Nd3Rh4Sn13 (Pm-3n): theory against experiment

### Volume
| source | value | notes |
|---|---|---|
| r²SCAN | 23.17 Å³/atom | calculated |
| lab | 22.64 Å³/atom | diffraction |